DFT results

| compound | symmetry | system | functional | remark | calculated bandgap energy [eV] | measured |
|---|---|---|---|---|---|---|
| DyNi₄P₂ | P4₂/mnm | - | r2SCAN | 4f levels left out | 0.00 | - |
| Ba3Bi2TeO9 | P-3c1 | - | HSE06 | - | 3.06 | - |
| Ba₅Sb₂O₂ | P4/mmm | - | G0W0 with spin-orbit coupling | - | 1.11 | - |
| CaZn₄O₅ | P3m1 | - | DD-r²SCANH with spin-orbit coupling | - | 2.88 | - |
| CdInPSe | Pmn2₁ | - | HSE06 | - | 1.39 | - |
| Co2(SeO3)F2 | Pnma | - | r²SCAN+U | - | 3.71 | - |
| TlHf₃S₆ | P3̄m1 | - | r2SCAN | - | 0.00 | - |
| Ca3Zr2O7 | Cmcm | - | PBE0 | - | 5.85 | - |
| Na₆SnBr₈ | Fm3̄m | - | HSE06 | - | 3.92 | - |
| RaSr3Zr4O12 | I4mm | - | r²SCANh | - | 4.69 | - |
| M'-LuTaO4 | P2/c | - | HSE06 | - | 5.75 | - |
| V₂SiO₅ | P1̄ | - | r2SCAN | - | 0.73 | - |
| SrZnSnSe4 | Fdd2 | - | r²SCAN+rVV10 | - | 2.07 | SrZnSnSe4 (orthorhombic): band gap 2.14 eV |
| MgZr₂ | R3̄m | - | r2SCAN | - | 0.00 | - |
| GaSiTe | R3̄m | start: r²SCAN | GW (G0W0@r²SCAN) | - | 1.46 | - |
| MgHfN₂ | I4₁/amd | - | HSE06 | - | 1.78 | - |
| V₁₂AuGa₃ | Pmmm | - | r2SCAN | - | 0.00 | - |
| Cd₃MnTe₄ | I4̄2m | - | HSE06 | - | 1.89 | - |
| Mg₄ZnO₅ | C2/m | - | r²SCAN+rVV10 | - | 4.36 | - |
| AgO | P2₁/c | - | HSE06 | - | 0.87 | band gap 1.1 eV (upper end of a quoted experimental range) |
| RbNdTe₄ | P4/nbm | - | HSE06 | 4f levels left out | 0.81 | - |
| Au2Ga3 | P63/mmc | - | r2SCAN | - | 0.00 | - |
| Li₅YS₄ | Immm | - | evGW0 | - | 4.53 | - |
| cubic Laves phase LaRh₂ | - | - | r2SCAN | - | 0.00 | band gap 0 eV (a metal, no gap) |